{"formula": "Au3Ni4In2", "sg": "C2/m", "xc": "SevenNet-l3i5 (machine-learned potential)", "shear modulus (VRH average) [GPa]": 30.98, "E_VRH [GPa]": 86.96, "Hill-averaged Poisson ratio": 0.404, "longitudinal wave velocity of the polycrystalline aggregate [km/s]": 3.898, "shear sound speed (polycrystalline) [km/s]": 1.567, "elastic Debye temperature θD [K]": 212.2}
{"formula": "CaZnOTe", "sg": "P63mc", "case": "on the lattice of SrZnOTe", "xc": "GGA-PBEsol", "bulk elastic modulus [GPa]": 31}
{"formula": "C6H5NO3", "sg": "P21/m", "case": "at 1 GPa", "xc": "r²SCAN+D3(BJ)", "hole effective mass (harmonic mean over directions) [m_0]": 2.193}
{"formula": "Y2C electride", "sg": "R-3m", "case": "+3.6% shear strain between [0001] and [11-20]", "xc": "r²SCAN", "density of electronic states g(E) within roughly 0.2 eV on either side of the Fermi level [states/eV per atom]": 0.756, "mean carrier speed at the Fermi energy [10⁵ m/s]": 2.255, "total energy per atom referenced to zero strain [meV per atom]": 1.392, "shearing stress (τ) [GPa]": 0.521}
{"formula": "Sc3As4", "sg": "I-43d", "xc": "GGA-PBEsol", "density of electronic states g(E) within roughly 0.4 eV on either side of the Fermi level [states/eV per atom]": 0.629}
{"formula": "ordered In0.25Al0.75As0.5P0.5", "sg": "P3m1", "case": "-1.5% [11-20] uniaxial strain", "xc": "OFR2", "cell volume per atom [Å³/atom]": 22.6}
{"formula": "H4SnNCl3", "sg": "R3", "xc": "TASK", "calculated band gap [eV]": 3.22}
{"formula": "C20H16Br2", "sg": "P-1", "case": "ε_biax = +0.75% in the (001) plane", "xc": "r²SCAN+D3(BJ)", "total energy per atom referenced to zero strain [meV per atom]": 0.025, "direction-averaged in-plane stress σip (positive for tension) [GPa]": 0.132}
{"formula": "BaBi2", "sg": "C2/m", "xc": "MACE-MPA-0 (machine-learned potential)", "formation energy from the elements [eV per atom]": -0.60}
{"formula": "Ru6PtNi2", "sg": "P-3m1", "xc": "HISS", "calculated band gap [eV]": 0.00}
{"formula": "Ba2MnO3", "sg": "P-3m1", "case": "at 4 GPa", "xc": "rigid-ion Morse (force field)", "cell volume per atom [Å³/atom]": 16.2, "experiment": "Ba2MnO3 (Cc) at ambient pressure: volume = 17.88 Å³/atom (diffraction)"}
{"formula": "Pb2CdSnS4", "sg": "P4mm", "case": "ε_biax = +1% in the (001) plane", "xc": "PET-OMat-S (machine-learned potential)", "cell volume per atom [Å³/atom]": 25.6}
{"formula": "LaAuIn5", "sg": "P4/mmm", "xc": "SevenNet-0 (machine-learned potential)", "shear modulus (VRH average) [GPa]": 8.96, "E_VRH [GPa]": 25.31, "elastic tensor component C11 [GPa]": 57.74, "elastic tensor component C12 [GPa]": 41.68, "elastic tensor component C13 [GPa]": 44.45, "elastic tensor component C33 [GPa]": 60.35}
{"formula": "In2GaSe2S", "sg": "P3m1", "case": "P = 0.5 GPa", "xc": "HLE17", "electron effective mass m* [m_0]": 0.18}
{"formula": "RuInO4", "sg": "P21/c", "xc": "PET-OMat-S (machine-learned potential)", "cell volume per atom [Å³/atom]": 12.1}
{"formula": "Sn3Si6C", "sg": "Imm2", "case": "ε_biax = -0.5% in the (001) plane", "xc": "r²SCAN", "total energy per atom referenced to zero strain [meV per atom]": 0.481, "direction-averaged in-plane stress σip (positive for tension) [GPa]": -0.735}